compound; symmetry; case; measured; functional; remark; calculated minimum direct band gap [eV]
BAlP2; P3m1; -; -; DFT (PBE); -; 1.257
β-Li3Sb; -; -; Li3Sb (Fm-3m): smallest direct gap = 3.1 eV (film, optical); GW (G0W0 from PBEsol); -; 3.224
SiC; P-6m2, #187; (0001) plane strained biaxially by -1.5%; unstrained SiC (cubic, F-43m): smallest direct gap = 6.0 eV (300 K); GFN1-xTB (tight binding); doubtful: it relaxed to a cell whose proportions differ from the given one's by over 8%; 2.423
BaS3; P-421m, #113; (110) plane strained biaxially by -2%; BaS3 (P-421m): optical gap = 2.6 eV (give or take 0.1, at room temperature, from a Tauc plot of transmittance, on a polycrystalline film); DFT (PBEsol); -; 1.238